Relaxed structures from a DFT study of Sn on Ta's site in SrBi2Ta2O9 (Cmc21)

They can include metastable forms and reference structures, such as a clean host or a free molecule. Learned potentials proposed many of the starting structures, and made any amorphous part.

A periodic cell (Bi36O162SnSr18Ta35, charge +1), relaxed in r2SCAN:
252
Lattice="12.5713 8.3291 0 12.5713 -8.3291 0 0 0 -16.6749" pbc="T T T"
Bi 7.671 -1.513 -16.585
Bi 4.936 1.802 -16.545
Bi 17.596 -1.159 -16.292
Bi 20.1 1.629 -16.287
Bi 7.557 4.399 -16.309
Bi 17.577 4.413 -16.248
O 2.194 0.072 -15.583
O 10.493 -2.687 -15.532
O 14.72 -2.665 -15.534
O 23.025 0.092 -15.515
O 10.463 2.861 -15.522
O 14.695 2.862 -15.53
O 10.879 -5.496 -15.39
O 14.387 -5.466 -15.385
O 10.905 0.059 -15.395
O 14.269 0.07 -15.392
O 10.878 5.617 -15.398
O 14.284 5.607 -15.394
O 6.234 -2.404 -15.212
O 6.229 2.966 -15.227
O 18.86 -2.632 -15.083
O 18.873 0.156 -15.103
O 18.866 2.961 -15.093
O 5.109 0.682 -14.444
O 8.595 -1.008 -14.228
O 12.579 -7.215 -14.074
O 12.585 -1.64 -14.069
O 16.52 -0.969 -14.106
O 21.206 1.795 -14.062
O 12.585 3.932 -14.093
O 16.532 4.533 -14.135
O 8.619 4.556 -14.122
Ta 10.481 -6.927 -13.997
Sr 12.608 -4.157 -13.975
Ta 10.427 -1.363 -14.028
Ta 14.667 -1.368 -14.002
Sn 2.076 1.355 -14.021
Sr 12.572 1.396 -13.986
Ta 10.465 4.186 -14.017
Ta 14.657 4.168 -14.007
Sr 12.585 6.929 -13.975
O 4.164 1.7 -13.933
Bi 17.68 -4.261 -13.536
Bi 20.138 -1.521 -13.505
Bi 17.596 1.224 -13.5
Bi 7.601 -4.358 -13.426
Bi 4.91 -1.607 -13.353
Bi 7.452 1.193 -13.398
O 14.683 2.67 -12.755
O 10.415 -2.849 -12.748
O 14.721 -2.849 -12.734
O 2.203 -0.2 -12.744
O 23.026 -0.08 -12.733
O 10.475 2.715 -12.75
O 10.902 -5.604 -12.619
O 14.331 -5.598 -12.573
O 10.847 -0.059 -12.63
O 14.263 -0.051 -12.605
O 14.292 5.449 -12.588
O 10.874 5.505 -12.62
O 6.3 -2.926 -12.271
O 18.88 -2.853 -12.327
O 18.866 -0.097 -12.321
O 18.877 2.647 -12.302
O 6.338 2.726 -12.319
O 6.27 -0.186 -12.239
O 8.594 1.063 -11.466
O 8.644 -4.585 -11.347
O 12.559 -3.913 -11.314
O 21.198 -1.757 -11.315
O 16.523 1.012 -11.307
O 12.535 1.626 -11.304
O 12.584 7.181 -11.302
Sr 12.591 -6.934 -11.203
O 16.572 -4.503 -11.239
Ta 10.509 -4.165 -11.233
Ta 14.721 -4.191 -11.237
O 3.951 -1.847 -11.228
Sr 12.563 -1.395 -11.217
Ta 10.478 1.386 -11.244
Ta 14.678 1.374 -11.228
Sr 12.563 4.154 -11.202
Ta 10.478 6.932 -11.222
Ta 14.659 6.935 -11.218
Bi 7.527 -1.273 -10.677
Bi 17.597 -1.226 -10.728
Bi 20.134 1.536 -10.722
Bi 5.016 1.592 -10.662
Bi 7.575 4.35 -10.714
Bi 17.588 4.29 -10.699
O 10.442 -2.695 -9.956
O 14.655 -2.683 -9.961
O 2.119 0.083 -9.954
O 23.047 0.082 -9.954
O 10.412 2.857 -9.968
O 14.668 2.864 -9.971
O 10.878 -5.494 -9.833
O 14.273 -5.48 -9.819
O 10.799 0.062 -9.845
O 14.252 0.066 -9.837
O 10.878 5.605 -9.838
O 14.232 5.598 -9.814
O 6.292 -2.712 -9.515
O 18.85 -2.68 -9.539
O 6.27 0.081 -9.5
O 18.867 0.084 -9.539
O 18.869 2.848 -9.522
O 6.333 2.872 -9.524
O 16.515 -0.999 -8.561
O 3.956 1.773 -8.571
O 12.589 -7.177 -8.522
O 12.552 -1.608 -8.524
Ta 14.665 -1.376 -8.461
O 8.602 -1.037 -8.492
O 21.202 1.766 -8.52
O 12.548 3.899 -8.517
Ta 14.659 4.186 -8.452
O 16.515 4.535 -8.53
O 8.624 4.573 -8.545
Ta 10.482 -6.918 -8.443
Ta 14.662 -6.92 -8.444
Sr 12.584 -4.14 -8.428
Ta 10.462 -1.378 -8.436
Sr 12.559 1.384 -8.419
Ta 10.476 4.175 -8.443
Sr 12.568 6.958 -8.418
Bi 20.127 -1.55 -7.964
Bi 17.6 1.218 -7.97
Bi 7.558 -4.344 -7.943
Bi 17.622 -4.322 -7.948
Bi 5.024 -1.561 -7.939
Bi 7.551 1.204 -7.928
O 10.461 -2.861 -7.176
O 14.68 -2.854 -7.184
O 2.129 -0.082 -7.186
O 23.049 -0.075 -7.18
O 10.434 2.691 -7.18
O 14.665 2.69 -7.187
O 10.891 -5.603 -7.053
O 10.861 -0.051 -7.051
O 14.266 -0.054 -7.057
O 10.872 5.498 -7.054
O 14.257 5.494 -7.054
O 14.283 -5.608 -7.046
O 18.86 -2.858 -6.765
O 18.875 -0.078 -6.766
O 6.308 2.679 -6.767
O 18.84 2.688 -6.76
O 6.308 -2.867 -6.749
O 6.269 -0.1 -6.719
O 8.631 -4.564 -5.76
O 16.534 -4.538 -5.76
O 3.947 -1.789 -5.765
O 21.198 -1.748 -5.77
O 8.612 1.005 -5.752
O 16.524 0.998 -5.777
Ta 10.479 -4.174 -5.662
Ta 14.683 -4.167 -5.667
O 12.577 -3.914 -5.728
Ta 10.462 1.382 -5.662
Ta 14.675 1.382 -5.678
O 12.563 1.626 -5.723
Ta 10.48 6.934 -5.668
Ta 14.668 6.934 -5.669
O 12.577 7.196 -5.742
Sr 12.584 -6.941 -5.639
Sr 12.575 -1.387 -5.646
Sr 12.573 4.152 -5.643
Bi 7.528 -1.212 -5.163
Bi 17.598 -1.192 -5.187
Bi 20.112 1.544 -5.216
Bi 5.054 1.573 -5.157
Bi 17.59 4.342 -5.204
Bi 7.585 4.354 -5.2
O 10.435 -2.69 -4.396
O 14.703 -2.686 -4.407
O 2.127 0.097 -4.418
O 23.032 0.09 -4.4
O 10.444 2.867 -4.405
O 14.711 2.871 -4.411
O 10.885 -5.487 -4.268
O 14.287 -5.49 -4.273
O 10.841 0.056 -4.265
O 14.282 0.065 -4.277
O 10.882 5.615 -4.28
O 14.263 5.617 -4.279
O 6.287 -2.701 -3.994
O 18.866 -2.675 -3.992
O 18.876 0.096 -3.987
O 6.324 2.912 -4.024
O 18.839 2.855 -4.006
O 6.289 0.093 -3.926
O 12.573 -7.169 -2.961
O 12.579 -1.625 -2.991
O 16.536 -1.019 -2.99
O 3.969 1.777 -2.962
O 21.203 1.788 -2.993
O 12.574 3.909 -2.977
O 8.632 4.575 -3.002
O 16.517 4.627 -2.961
Ta 10.489 -6.925 -2.893
Ta 14.693 -6.921 -2.891
Sr 12.593 -4.152 -2.869
Ta 10.494 -1.377 -2.882
Ta 14.681 -1.364 -2.895
O 8.623 -1.033 -2.859
Sr 12.578 1.397 -2.873
Ta 10.474 4.183 -2.887
Ta 14.664 4.187 -2.889
Sr 12.574 6.961 -2.87
Bi 7.566 -4.397 -2.487
Bi 17.658 -4.226 -2.535
Bi 4.998 -1.591 -2.41
Bi 20.139 -1.519 -2.402
Bi 17.607 1.225 -2.4
Bi 7.596 1.17 -2.335
O 2.119 -0.102 -1.662
O 10.527 -2.855 -1.61
O 14.669 -2.849 -1.634
O 23.037 -0.075 -1.625
O 10.448 2.696 -1.626
O 14.71 2.694 -1.636
O 10.872 -5.603 -1.486
O 14.287 -5.614 -1.491
O 10.909 -0.054 -1.496
O 14.274 -0.054 -1.5
O 10.877 5.504 -1.497
O 14.22 5.484 -1.507
O 6.316 2.727 -1.304
O 6.366 -2.85 -1.244
O 18.857 -2.839 -1.235
O 18.891 -0.064 -1.2
O 18.861 2.696 -1.238
O 6.314 -0.101 -1.027
O 16.547 -4.498 -0.282
O 3.925 -1.842 -0.315
O 8.62 -4.44 -0.206
O 12.612 -3.944 -0.154
O 21.198 -1.74 -0.217
O 8.65 0.963 -0.224
O 16.528 0.999 -0.212
O 12.584 1.645 -0.196
O 12.578 7.199 -0.182
Sr 12.595 -6.94 -0.083
Ta 10.485 -4.182 -0.106
Ta 14.669 -4.154 -0.111
Sr 12.586 -1.399 -0.077
Ta 10.487 1.373 -0.109
Ta 14.674 1.381 -0.116
Sr 12.57 4.156 -0.089
Ta 10.48 6.944 -0.111
Ta 14.664 6.93 -0.121

A periodic cell (Bi36O162SnSr18Ta35, charge -1), relaxed in r2SCAN with forces of up to 0.12 eV/Å left:
252
Lattice="12.5713 8.3291 0 12.5713 -8.3291 0 0 0 -16.6749" pbc="T T T"
Bi 7.539 -1.213 -16.307
Bi 17.608 -1.214 -16.301
Bi 20.12 1.566 -16.296
Bi 7.538 4.331 -16.313
Bi 17.601 4.341 -16.302
Bi 4.974 1.565 -16.218
O 2.158 0.068 -15.567
O 10.453 -2.693 -15.521
O 14.692 -2.663 -15.535
O 23.015 0.085 -15.528
O 10.45 2.859 -15.52
O 14.685 2.858 -15.526
O 10.891 -5.493 -15.398
O 14.238 -5.448 -15.415
O 10.874 0.06 -15.393
O 14.26 0.068 -15.392
O 10.873 5.611 -15.395
O 14.269 5.599 -15.398
O 6.287 -2.674 -15.107
O 18.856 -2.671 -15.124
O 6.27 0.085 -15.1
O 18.87 0.102 -15.109
O 6.308 2.876 -15.103
O 18.853 2.876 -15.108
O 12.557 -7.215 -14.08
O 12.569 -1.631 -14.081
O 8.623 -0.993 -14.098
O 16.519 -0.983 -14.108
O 4.057 1.817 -14.111
O 21.207 1.792 -14.124
O 12.568 3.917 -14.085
O 16.519 4.55 -14.107
O 8.622 4.552 -14.098
Ta 10.487 -6.93 -14.009
Sn 14.659 -6.912 -14.025
Sr 12.57 -4.148 -13.977
Ta 10.469 -1.373 -14.008
Ta 14.673 -1.372 -14.007
Sr 12.569 1.401 -13.983
Ta 10.469 4.18 -14.008
Ta 14.67 4.177 -14.008
Sr 12.587 6.944 -13.979
Bi 17.563 -4.389 -13.528
Bi 7.547 -4.338 -13.52
Bi 5.027 -1.559 -13.509
Bi 20.111 -1.579 -13.519
Bi 7.542 1.211 -13.521
Bi 17.603 1.215 -13.527
O 14.686 2.681 -12.753
O 10.448 -2.856 -12.742
O 14.693 -2.838 -12.73
O 2.135 -0.135 -12.718
O 23.011 -0.079 -12.737
O 10.45 2.696 -12.74
O 10.876 -5.604 -12.617
O 14.211 -5.563 -12.576
O 10.877 -0.054 -12.616
O 14.256 -0.051 -12.617
O 10.876 5.497 -12.617
O 14.264 5.47 -12.602
O 6.303 -2.87 -12.323
O 18.843 -2.859 -12.306
O 6.278 -0.095 -12.319
O 18.869 -0.092 -12.329
O 6.305 2.689 -12.316
O 18.852 2.679 -12.331
O 8.622 -4.56 -11.333
O 16.522 -4.557 -11.318
O 12.549 -3.893 -11.274
O 3.961 -1.809 -11.299
O 21.197 -1.787 -11.323
O 8.625 0.994 -11.332
O 16.516 0.999 -11.335
O 12.566 1.64 -11.3
O 12.562 7.175 -11.288
Sr 12.577 -6.956 -11.214
Ta 10.473 -4.175 -11.228
Ta 14.668 -4.197 -11.241
Ta 2.113 -1.387 -11.249
Sr 12.575 -1.395 -11.207
Ta 10.472 1.378 -11.228
Ta 14.671 1.376 -11.234
Sr 12.568 4.164 -11.2
Ta 10.474 6.93 -11.23
Bi 17.61 -1.223 -10.754
Bi 7.534 4.339 -10.76
Bi 7.549 -1.218 -10.739
Bi 5.035 1.558 -10.747
Bi 20.112 1.562 -10.744
Bi 17.599 4.343 -10.744
O 10.42 -2.692 -9.96
O 14.675 -2.685 -9.96
O 23.018 0.08 -9.96
O 10.445 2.856 -9.958
O 14.686 2.858 -9.968
O 2.115 0.067 -9.939
O 10.871 -5.499 -9.838
O 14.264 -5.491 -9.817
O 10.874 0.056 -9.837
O 14.261 0.06 -9.838
O 10.863 5.605 -9.833
O 14.256 5.597 -9.831
O 18.874 0.082 -9.551
O 6.306 -2.692 -9.543
O 18.839 -2.693 -9.542
O 6.273 0.086 -9.548
O 6.299 2.863 -9.547
O 18.845 2.862 -9.543
O 16.52 4.548 -8.552
O 12.567 -7.188 -8.525
Ta 10.473 -6.928 -8.451
Ta 14.671 -6.928 -8.453
O 12.559 -1.634 -8.525
Ta 10.468 -1.375 -8.451
Ta 14.671 -1.381 -8.462
O 8.62 -0.992 -8.548
O 16.517 -1.005 -8.546
O 3.948 1.769 -8.549
O 21.195 1.773 -8.548
O 12.563 3.916 -8.52
Ta 14.667 4.189 -8.464
O 8.617 4.552 -8.529
Sr 12.575 -4.153 -8.437
Sr 12.57 1.4 -8.428
Ta 10.463 4.18 -8.448
Sr 12.577 6.951 -8.442
Bi 7.539 -4.348 -7.964
Bi 17.605 -4.346 -7.971
Bi 5.034 -1.571 -7.962
Bi 20.112 -1.573 -7.967
Bi 7.542 1.211 -7.968
Bi 17.602 1.202 -7.97
O 10.45 -2.858 -7.183
O 14.681 -2.858 -7.185
O 2.113 -0.078 -7.175
O 23.027 -0.079 -7.18
O 10.448 2.696 -7.179
O 14.674 2.695 -7.189
O 10.879 -5.609 -7.06
O 14.263 -5.613 -7.053
O 10.869 -0.056 -7.057
O 14.256 -0.057 -7.063
O 10.878 5.499 -7.058
O 14.267 5.498 -7.059
O 6.302 -2.874 -6.769
O 18.84 -2.871 -6.768
O 6.269 -0.093 -6.772
O 18.872 -0.098 -6.77
O 6.304 2.684 -6.77
O 18.842 2.677 -6.768
O 8.629 -4.561 -5.771
O 16.517 -4.551 -5.778
O 3.948 -1.777 -5.774
O 21.198 -1.775 -5.774
O 8.618 1.001 -5.774
O 16.514 1 -5.782
Sr 12.578 -6.953 -5.65
Ta 10.476 -4.179 -5.674
Ta 14.671 -4.178 -5.676
O 12.57 -3.919 -5.748
Sr 12.572 -1.397 -5.654
Ta 10.466 1.376 -5.671
Ta 14.667 1.377 -5.686
O 12.562 1.633 -5.745
Sr 12.573 4.154 -5.653
Ta 10.474 6.928 -5.673
Ta 14.671 6.929 -5.674
O 12.571 7.184 -5.744
Bi 7.542 -1.205 -5.181
Bi 17.599 -1.213 -5.186
Bi 5.031 1.565 -5.189
Bi 20.113 1.564 -5.187
Bi 7.537 4.341 -5.184
Bi 17.602 4.34 -5.182
O 10.458 -2.699 -4.407
O 14.685 -2.692 -4.41
O 2.119 0.086 -4.414
O 23.031 0.08 -4.404
O 10.445 2.857 -4.404
O 14.678 2.855 -4.412
O 10.883 -5.498 -4.28
O 14.27 -5.496 -4.28
O 10.873 0.056 -4.28
O 14.26 0.059 -4.286
O 10.875 5.609 -4.279
O 14.267 5.61 -4.279
O 6.304 -2.686 -3.991
O 18.841 -2.681 -3.993
O 6.268 0.097 -3.993
O 18.869 0.095 -3.994
O 6.299 2.87 -3.994
O 18.847 2.868 -3.991
O 12.577 -7.185 -2.967
O 12.568 -1.632 -2.967
O 8.623 -1.012 -3.01
O 16.517 -0.994 -3.002
O 3.954 1.767 -3.005
O 21.201 1.773 -2.996
O 12.564 3.913 -2.973
O 16.518 4.535 -3
O 8.622 4.556 -2.994
Ta 10.479 -6.927 -2.893
Ta 14.676 -6.93 -2.893
Sr 12.581 -4.152 -2.868
Ta 10.469 -1.377 -2.895
Ta 14.669 -1.371 -2.9
Sr 12.569 1.396 -2.871
Ta 10.471 4.179 -2.893
Ta 14.668 4.175 -2.896
Sr 12.577 6.951 -2.865
Bi 17.598 -4.351 -2.394
Bi 7.547 -4.344 -2.403
Bi 5.033 -1.568 -2.403
Bi 20.114 -1.566 -2.408
Bi 7.534 1.223 -2.392
Bi 17.602 1.212 -2.405
O 2.122 -0.102 -1.652
O 10.441 -2.86 -1.631
O 14.69 -2.851 -1.639
O 23.035 -0.08 -1.628
O 10.448 2.696 -1.623
O 14.679 2.69 -1.631
O 10.884 -5.61 -1.501
O 14.283 -5.606 -1.506
O 10.867 -0.059 -1.499
O 14.264 -0.057 -1.501
O 10.88 5.494 -1.502
O 14.26 5.482 -1.507
O 6.305 -2.881 -1.21
O 18.84 -2.865 -1.212
O 6.289 -0.124 -1.227
O 18.87 -0.098 -1.216
O 6.309 2.696 -1.211
O 18.848 2.678 -1.215
O 8.632 -4.56 -0.22
O 16.526 -4.532 -0.2
O 12.565 -3.895 -0.214
O 3.956 -1.802 -0.235
O 21.203 -1.777 -0.235
O 8.62 1.002 -0.206
O 16.516 1.009 -0.221
O 12.565 1.635 -0.189
O 12.574 7.183 -0.19
Sr 12.587 -6.95 -0.085
Ta 10.481 -4.175 -0.114
Ta 14.674 -4.166 -0.11
Ta 2.109 -1.398 -0.111
Sr 12.572 -1.389 -0.086
Ta 10.469 1.377 -0.113
Ta 14.669 1.377 -0.115
Sr 12.572 4.157 -0.086
Ta 10.477 6.932 -0.114

A periodic cell (Bi16O72SnSr8Ta15, charge +1), relaxed in HSE06 with forces of up to 0.12 eV/Å left:
112
Lattice="0 0 -11.1166 0 11.1055 -5.5583 12.5713 -2.7764 0" pbc="T T T"
O 10.518 8.383 -15.547
O 1.691 8.361 -15.434
O 6.224 8.677 -15.225
O 3.933 7.272 -14.181
O 12.566 3.909 -14.113
O 8.667 4.578 -14.11
Ta 10.497 4.161 -14.008
Ta 2.067 6.93 -14.042
Sr 0.009 9.712 -14
Bi 5.094 4.118 -13.59
Bi 7.628 6.774 -13.384
Bi 4.929 9.506 -13.327
O 10.492 2.685 -12.752
O 2.106 5.457 -12.78
O 10.42 8.242 -12.764
O 1.702 2.705 -12.638
O 10.899 5.496 -12.647
O 1.7 8.23 -12.638
O 6.245 2.653 -12.434
O 6.36 5.399 -12.351
O 6.285 8.145 -12.287
O 3.953 3.804 -11.418
O 8.687 0.968 -11.334
O 0.051 4.403 -11.298
O 8.66 6.54 -11.347
O 12.564 7.196 -11.332
O 3.926 9.256 -11.273
Sr 0.03 1.37 -11.206
Ta 10.504 1.358 -11.229
Ta 2.074 4.171 -11.242
Sr 0.009 6.926 -11.225
Ta 10.514 6.942 -11.243
Ta 2.075 9.712 -11.25
Bi 7.669 -1.568 -10.999
Bi 4.905 1.825 -10.939
Bi 7.58 4.336 -10.706
Bi 5.023 7.108 -10.673
O 2.162 0.038 -10.025
O 10.481 2.838 -9.984
O 2.164 5.642 -9.986
O 10.462 8.391 -9.961
O 10.933 0.034 -9.869
O 1.802 2.84 -9.869
O 10.897 5.597 -9.877
O 1.653 8.363 -9.862
O 6.211 2.954 -9.676
O 6.337 5.667 -9.553
O 6.255 8.44 -9.551
O 5.044 0.689 -8.832
O 8.625 -1.062 -8.722
O 8.662 4.548 -8.589
O 0.005 6.66 -8.566
O 12.567 -1.67 -8.514
Ta 10.438 -1.378 -8.482
Sn 2.046 1.348 -8.482
Ta 10.517 4.166 -8.476
Ta 2.073 6.968 -8.465
O 3.925 7.403 -8.528
Sr 0.008 9.74 -8.456
O 4.117 1.703 -8.404
Sr 0.027 4.138 -8.426
Bi 7.623 6.699 -7.98
Bi 5.118 4.025 -7.924
Bi 4.993 9.484 -7.892
Bi 7.452 1.178 -7.788
O 2.177 -0.195 -7.197
O 10.487 2.71 -7.209
O 2.092 5.487 -7.193
O 10.535 8.253 -7.197
O 10.82 -0.067 -7.103
O 1.731 2.741 -7.054
O 10.889 5.495 -7.098
O 1.636 8.264 -7.099
O 6.339 2.694 -6.78
O 6.364 5.44 -6.81
O 6.364 8.225 -6.809
O 6.305 -0.237 -6.673
O 8.607 1.079 -5.923
O 3.9 9.238 -5.885
O 12.516 1.588 -5.769
O 8.659 6.658 -5.805
O 0.019 9.953 -5.769
Sr 12.566 -1.365 -5.69
Ta 10.492 1.387 -5.7
O 3.972 3.825 -5.736
Ta 2.137 4.124 -5.713
Sr 0.012 6.894 -5.673
Ta 10.533 6.915 -5.682
Ta 2.074 9.699 -5.692
Bi 7.519 -1.238 -5.059
Bi 7.59 4.417 -5.118
Bi 5.005 7.181 -5.093
Bi 5.035 1.615 -5.031
O 2.1 0.057 -4.417
O 10.438 2.831 -4.415
O 2.048 5.608 -4.427
O 10.783 0.033 -4.32
O 1.7 2.826 -4.31
O 10.886 5.577 -4.325
O 6.297 2.991 -4.02
O 6.335 5.751 -3.982
O 6.324 0.138 -3.912
O 0.009 1.166 -3.02
O 3.932 1.776 -3.037
Ta 10.5 -1.379 -2.888
Ta 2.077 1.404 -2.912
Sr 0.015 4.159 -2.914
O 8.64 -1.054 -2.841
Bi 7.592 1.135 -2.254
O 2.104 -0.092 -1.669
O 10.932 -0.051 -1.528
O 6.358 -0.149 -1.003

A periodic cell (Bi16O72SnSr8Ta15, charge -1), relaxed in HSE06:
112
Lattice="0 0 -11.1166 0 11.1055 -5.5583 12.5713 -2.7764 0" pbc="T T T"
O 10.461 8.398 -15.528
O 1.678 8.371 -15.427
O 6.252 8.473 -15.122
O 12.561 3.916 -14.1
O 8.655 4.572 -14.123
O 3.918 7.331 -14.126
Ta 10.489 4.181 -14.015
Ta 2.084 6.946 -14.028
Sr 0.021 9.722 -13.991
Bi 5.035 3.959 -13.455
Bi 7.547 6.742 -13.464
Bi 5.026 9.52 -13.455
O 10.453 2.705 -12.752
O 2.096 5.476 -12.762
O 10.461 8.255 -12.747
O 1.684 2.722 -12.641
O 10.893 5.503 -12.64
O 1.677 8.257 -12.633
O 6.271 2.644 -12.34
O 6.316 5.408 -12.341
O 6.259 8.18 -12.341
O 8.659 0.994 -11.35
O 8.655 6.549 -11.356
O 12.56 1.656 -11.345
O 3.921 3.787 -11.341
O 12.559 7.176 -11.307
O 3.93 9.306 -11.334
Ta 2.094 9.721 -11.264
Sr 0.013 1.377 -11.217
Ta 10.5 1.383 -11.238
Ta 2.084 4.16 -11.24
Sr 0.008 6.942 -11.217
Ta 10.493 6.932 -11.237
Bi 7.542 -1.194 -10.682
Bi 7.536 4.351 -10.691
Bi 5.029 7.138 -10.682
Bi 4.977 1.577 -10.594
O 2.132 0.051 -10.008
O 10.467 2.84 -9.964
O 2.093 5.637 -9.977
O 10.472 8.394 -9.964
O 10.901 0.048 -9.867
O 1.65 2.869 -9.885
O 10.879 5.593 -9.862
O 1.673 8.376 -9.859
O 6.31 0.133 -9.55
O 6.269 2.922 -9.554
O 6.322 5.7 -9.569
O 6.264 8.471 -9.559
O 8.665 -0.988 -8.568
O 4.024 1.822 -8.562
O 8.651 4.547 -8.561
O 3.921 7.329 -8.57
O 12.553 -1.665 -8.541
Ta 10.506 -1.375 -8.454
Sn 2.069 1.418 -8.477
O 12.562 3.912 -8.543
Ta 10.49 4.178 -8.455
Ta 2.081 6.968 -8.468
Sr 0.01 9.729 -8.452
Sr 0.003 4.183 -8.433
Bi 7.549 1.186 -7.895
Bi 4.999 3.92 -7.912
Bi 7.539 6.729 -7.903
Bi 5.034 9.525 -7.901
O 2.104 -0.125 -7.162
O 10.464 2.699 -7.191
O 2.092 5.502 -7.181
O 10.476 8.254 -7.192
O 10.896 -0.049 -7.079
O 10.892 5.5 -7.082
O 1.668 8.281 -7.092
O 1.625 2.777 -7.038
O 6.317 -0.151 -6.776
O 6.273 2.634 -6.768
O 6.317 5.41 -6.766
O 6.256 8.174 -6.781
O 8.656 0.99 -5.796
O 3.92 3.775 -5.785
O 8.662 6.549 -5.789
O 12.569 7.19 -5.763
O 3.922 9.312 -5.812
Sr 0.016 1.372 -5.668
Ta 10.497 1.383 -5.673
O 12.55 1.662 -5.733
Ta 2.081 4.138 -5.698
Sr 0.013 6.934 -5.664
Ta 10.497 6.935 -5.676
Ta 2.087 9.713 -5.68
Bi 7.55 -1.194 -5.114
Bi 5.038 1.575 -5.128
Bi 7.536 4.361 -5.14
Bi 5.034 7.126 -5.136
O 2.094 0.061 -4.398
O 10.446 2.847 -4.404
O 2.085 5.623 -4.406
O 10.893 0.043 -4.306
O 1.679 2.83 -4.29
O 10.896 5.6 -4.306
O 6.318 0.148 -4.004
O 6.258 2.921 -4.007
O 6.316 5.697 -4.001
O 8.661 -1.006 -3.017
O 0 1.138 -2.985
O 3.922 1.767 -3.016
Ta 10.497 -1.375 -2.898
Ta 2.083 1.399 -2.905
Sr 0.01 4.181 -2.889
Bi 7.539 1.208 -2.323
O 2.095 -0.079 -1.645
O 10.897 -0.053 -1.524
O 6.335 -0.17 -1.233

A periodic cell (Bi16O72SnSr8Ta15, net moment 1 μB), relaxed in HSE06 with forces of up to 0.14 eV/Å left:
112
Lattice="0 0 -11.1166 0 11.1055 -5.5583 12.5713 -2.7764 0" pbc="T T T"
O 10.431 8.397 -15.528
O 1.681 8.376 -15.425
O 6.237 8.472 -15.109
O 12.556 3.916 -14.114
O 8.642 4.55 -14.137
O 3.919 7.335 -14.123
Ta 10.494 4.173 -14.017
Ta 2.079 6.947 -14.029
Sr 0.009 9.716 -13.997
Bi 7.531 6.755 -13.462
Bi 5.027 3.946 -13.426
Bi 5.017 9.514 -13.441
O 10.45 2.709 -12.753
O 2.094 5.479 -12.764
O 10.45 8.259 -12.746
O 1.688 2.732 -12.649
O 10.878 5.505 -12.647
O 1.675 8.265 -12.643
O 6.262 2.621 -12.298
O 6.317 5.402 -12.345
O 6.251 8.173 -12.333
O 8.658 0.985 -11.351
O 12.557 1.658 -11.344
O 3.919 3.777 -11.346
O 8.644 6.55 -11.34
O 12.559 7.185 -11.321
O 3.926 9.293 -11.324
Ta 2.089 9.731 -11.269
Sr 0.007 1.381 -11.23
Ta 10.502 1.385 -11.236
Ta 2.081 4.164 -11.238
Sr 0.005 6.947 -11.221
Ta 10.491 6.937 -11.238
Bi 7.53 -1.214 -10.674
Bi 7.547 4.387 -10.686
Bi 4.985 7.135 -10.675
Bi 5.018 1.58 -10.649
O 2.189 0.07 -9.996
O 10.461 2.839 -9.961
O 2.099 5.643 -9.981
O 10.471 8.395 -9.963
O 10.894 0.045 -9.871
O 1.636 2.871 -9.89
O 10.876 5.597 -9.87
O 1.663 8.387 -9.868
O 6.262 8.438 -9.555
O 6.31 0.138 -9.545
O 6.27 2.933 -9.528
O 6.265 5.659 -9.548
O 12.547 -1.681 -8.554
O 8.658 -0.987 -8.554
O 12.554 3.929 -8.561
O 8.65 4.564 -8.571
O 3.911 7.343 -8.571
Ta 10.512 -1.38 -8.457
Sn 2.05 1.438 -8.476
O 4.016 1.967 -8.534
Ta 10.489 4.188 -8.456
Ta 2.062 6.987 -8.473
Sr 0.007 9.745 -8.453
Sr 12.562 1.426 -8.45
Bi 7.61 1.114 -7.883
Bi 5.101 3.819 -7.85
Bi 7.516 6.731 -7.924
Bi 5.006 9.496 -7.88
O 2.136 -0.102 -7.162
O 10.474 2.706 -7.188
O 2.046 5.525 -7.19
O 10.501 8.263 -7.192
O 10.906 -0.043 -7.089
O 10.897 5.51 -7.087
O 1.662 8.3 -7.095
O 1.59 2.788 -7.044
O 6.328 -0.175 -6.76
O 6.274 5.349 -6.816
O 6.247 8.149 -6.774
O 6.326 2.573 -6.723
O 3.934 3.824 -5.939
O 8.667 0.962 -5.798
O 8.644 6.551 -5.83
O 3.915 9.297 -5.814
Sr 0.017 1.375 -5.659
Ta 10.498 1.383 -5.676
O 12.564 1.665 -5.71
Ta 2.059 4.156 -5.723
Sr 0.011 6.947 -5.671
Ta 10.479 6.936 -5.681
Ta 2.078 9.728 -5.668
O 0 9.973 -5.733
Bi 7.55 -1.243 -5.11
Bi 5.076 1.503 -5.08
Bi 7.56 4.328 -5.067
Bi 4.997 7.128 -5.105
O 2.1 0.064 -4.396
O 10.431 2.844 -4.408
O 2.115 5.629 -4.417
O 10.892 0.044 -4.309
O 1.75 2.842 -4.306
O 10.874 5.599 -4.314
O 6.33 0.115 -3.997
O 6.264 2.905 -3.98
O 6.311 5.694 -4.01
O 8.656 -1.01 -3
O 0.01 1.164 -3.003
O 3.945 1.741 -2.987
Ta 10.5 -1.369 -2.899
Ta 2.096 1.401 -2.902
Sr 0.021 4.172 -2.893
Bi 7.556 1.169 -2.288
O 2.086 -0.068 -1.635
O 10.896 -0.045 -1.53
O 6.306 -0.169 -1.2
